DFT results

Task: estimate the B3LYP result for silicon in C2/m.
Answer: computed E<sub>g</sub> (direct) 1.763 eV
When Si (phase not stated) is measured, the smallest direct gap is 3.4 eV (4.2 K, at the Γ point).

Q: What does GW (G0W0@r2SCAN) give for Sc<sub>4</sub>Ga<sub>3</sub>N<sub>7</sub> in R3m (in the Sc<sub>4</sub>In<sub>3</sub>N<sub>7</sub> lattice)?
A: The computed E<sub>g</sub> (direct) is 2.206 eV.

Task: estimate the HSE06 hybrid DFT result for GaBr<sub>2</sub>I in P6<sub>3</sub>/mmc (-1.5% (11-20) biaxial strain, out-of-plane dimension fixed).
Answer: computed E<sub>g</sub> (direct) 1.977 eV

Q: What does M11 give for Ga<sub>6</sub>Se<sub>5</sub>S in P3m1 (+2.4% [1-100] uniaxial strain)?
A: The computed E<sub>g</sub> (direct) is 5.932 eV.

Task: estimate the DFT-LDA result for Cs2LiAuF6 in I4/mmm (+6.75% shear strain between [110] and [001]).
Answer: computed E<sub>g</sub> (direct) 1.496 eV

Task: estimate the mBJ result for GaAl<sub>3</sub>N<sub>3</sub>P in Amm2 (-1% [010] uniaxial strain).
Answer: computed E<sub>g</sub> (direct) 0.429 eV

Q: What does HISS give for Mg<sub>3</sub>Nb<sub>2</sub>O<sub>8</sub> in C2/m (-4.5% [001] uniaxial strain, lateral dimensions fixed)?
A: The computed E<sub>g</sub> (direct) is 7.068 eV, the energy difference ΔE with respect to the unstrained lattice is 15.07 meV per atom and the uniaxial stress σ (positive in tension) is -9.416 GPa.

Q: What does HSE06 hybrid DFT give for SrCO3 in R3m (-0.75% uniaxial strain along [0001])?
A: The computed E<sub>g</sub> (direct) is 6.511 eV, the energy difference ΔE with respect to the unstrained lattice is 0.205 meV per atom and the uniaxial stress σ (positive in tension) is -0.353 GPa.

Task: estimate the N12-SX result for ScAgSe2 in R3m (+1.5% uniaxial strain along [0001]).
Answer: computed E<sub>g</sub> (direct) 2.234 eV

Task: estimate the rVV10 result for PNO<sub>2</sub>F<sub>6</sub> in C2/m.
Answer: computed E<sub>g</sub> (direct) 3.341 eV

Q: What does PBEsol+D3(BJ) give for CdZnSSe in Pmm2 (-1.2% isotropic strain within the (001) plane)?
A: The computed E<sub>g</sub> (direct) is 0.841 eV.
Experiment gives Cd0.5Zn0.5S0.5Se0.5 (wurtzite, P63mc) a band gap of 2.45 eV (film, 300 K, optical transmission).

Q: What does LDA+U give for CdInAlTe<sub>4</sub> in I-4 (in the ZnInAlTe<sub>4</sub> lattice)?
A: The computed E<sub>g</sub> (direct) is 1.086 eV.

Task: estimate the DD-RSH-CAM+SOC result for RhAsSe in Pca21.
Answer: computed E<sub>g</sub> (direct) 1.821 eV

Q: What does HSE06 hybrid DFT give for KIF2 in P63/mmc (-1.5% biaxial strain in the (10-10) plane)?
A: The computed E<sub>g</sub> (direct) is 3.047 eV, the energy difference ΔE with respect to the unstrained lattice is 1.126 meV per atom and the ⟨σ<sub>∥</sub>⟩ (tension positive) is -0.456 GPa.

Q: What does HSE06 hybrid DFT give for rocksalt aluminum nitride (-3.6% isotropic strain within the (001) plane)?
A: The computed E<sub>g</sub> (direct) is 7.534 eV.
In experiments on AlN (F-43m), the smallest direct gap is 5.93 eV (film, spectroscopic ellipsometry).

Q: What does HSE06 hybrid DFT give for KHI2 in R-3m?
A: The computed E<sub>g</sub> (direct) is 4.737 eV, the Hill shear modulus is 1.40 GPa, the E<sub>Hill</sub> is 3.94 GPa, the elastic stiffness constant C<sub>11</sub> is 7.96 GPa, the elastic stiffness constant C<sub>12</sub> is 5.50 GPa and the elastic stiffness constant C<sub>13</sub> is 6.92 GPa.